Calculated properties

MS0 predicts that Ru₃SiZn₂ (space group No. 65) has a V/N of 13 Å³ per atom.

PBEsol predicts that ordered Na₀.₅Li₀.₅O (space group No. 194) has a harmonic average of the effective mass of holes over crystal directions of 1.411 m₀, a Hill shear modulus of 40.59 GPa, a polycrystalline Young's modulus (Hill) of 100.4 GPa, a C11 of 127.3 GPa and a C12 of 38.29 GPa.

HSE06 predicts that InLaSnSr (space group No. 216) has a V/N of 32 Å³ per atom.

DSH predicts that Na₂S₂Se₂SiZn (space group No. 5) has a theoretical direct band gap of 4.551 eV.

r2SCAN gives ZnInAlS4 (space group I-4) (-3% biaxial strain in the (100) plane) a unit cell dimension c of 10.10 Å, a calculated density of 3.610 g cm⁻³, an average nearest-neighbor distance ⟨dNN⟩ of 2.289 Å, a shortest Zn nearest-neighbour distance of 2.327 Å, a distance from zinc to the furthest atom in its first coordination sphere of 2.333 Å and a strain along the (100) plane normal of 3.139 %.

PBEsol gives KNaS (space group No. 129) an average high-frequency dielectric constant of 3.593, a directionally averaged long-wavelength refractive index of 1.895 and a birefringence Δn (ne − no) of 0.004.

HSE06 gives Pb₅S₅SeSn (space group No. 156) (+1.2% (0001) biaxial strain) a theoretical direct band gap of 0.714 eV.

PET-OMat-S (machine-learned potential) predicts that Ni₆SnTa (space group No. 123) has a formation enthalpy of -0.3 eV/atom.

HSE06 predicts that AgGaTe2 (space group I-42d) (-1.5% uniaxial strain along [110]) has a V/N of 31 Å³ per atom. Experimentally, unstrained AgGaTe2 (I-42d) has a volume of 29.51 Å³/atom (diffraction).

PBEsol gives C₉GeSn₂ (space group No. 156) a N(E) within ~0.4 eV of EF of 0.183 states/eV per atom.

SevenNet-0 (machine-learned potential) gives VB₂ (vanadium diboride) (space group No. 166) (-1.6% [0001] uniaxial strain) a lowest zone-center optical phonon frequency (negative if imaginary) of 185.2 cm-1.

PBEsol gives spinel trisilicon tetranitride (+4.5% [111] uniaxial strain, lateral dimensions fixed) a strain energy per atom of 36.43 meV per atom and a uniaxial stress (+ tensile, − compressive) of 30.35 GPa.

PBEsol gives Ga2AsSb (space group Cm) (+1.5% uniaxial strain along [100]) a V/N of 26 Å³ per atom.

HSE06 gives Ni₂B (dinickel boride) (space group No. 140) (under 4.5 GPa pressure) a lowest zone-center optical phonon frequency (negative if imaginary) of 146.7 cm-1.

OFR2 predicts that Ge₄Hf₄PdPt₃ (space group No. 215) has a formation enthalpy of -1.0 eV/atom.

LDA predicts that Ga₂PbSnSr₃ (space group No. 44) has a N(E) within ~0.2 eV of EF of 0.319 states/eV per atom.

PET-MAD-S 1.6 (machine-learned potential) predicts that PdAs₂ (palladium diarsenide) (space group No. 15) has a lowest zone-center optical phonon frequency (negative if imaginary) of 70.06 cm-1, a mean phonon thermal conductivity κph at a temperature of 300 K of 15.25 W/m-K and an orientation-averaged phonon thermal conductivity at 300 K for isotopically pure material of 15.50 W/m-K.

optB86b-vdW gives BaSb2Te4 (space group R-3m) (remark: doubtful: the gap is so narrow that the bands may be inverted) a harmonic average of the effective mass of holes over crystal directions of 0.161 m₀.

HSE06 predicts that CaF₆NaSc (space group No. 143) has a lowest zone-center optical phonon frequency (negative if imaginary) of 69.09 cm-1.

PBEsol gives K5PS (space group P4/mmm) (remark: doubtful) an average high-frequency dielectric constant of 5.193 and a directionally averaged long-wavelength refractive index of 2.279.

LDA predicts that ordered Sr₀.₅Ca₀.₅Se₂ (space group No. 13) (remark: doubtful: this method may have relaxed the cell to another structure than the given one) has an electron band mass of 0.33 m₀.

LDA gives Si₂Ta₃Ti (space group No. 42) a N(E) within ~0.2 eV of EF of 0.628 states/eV per atom.

HSE06 gives Ba₂CuPdSb₂ (space group No. 187) a lowest zone-center optical phonon frequency (negative if imaginary) of 55.47 cm-1.

HSE06 predicts that LiCu2VSe3S (space group Cm) has a calculated density of 3.927 g cm⁻³, an average nearest-neighbor distance ⟨dNN⟩ of 2.281 Å, an a-axis lattice constant of 7.966 Å, a unit-cell parameter b of 7.805 Å, a unit cell dimension c of 6.179 Å and an angle between the a and c axes of the conventional cell of 92.06 degrees.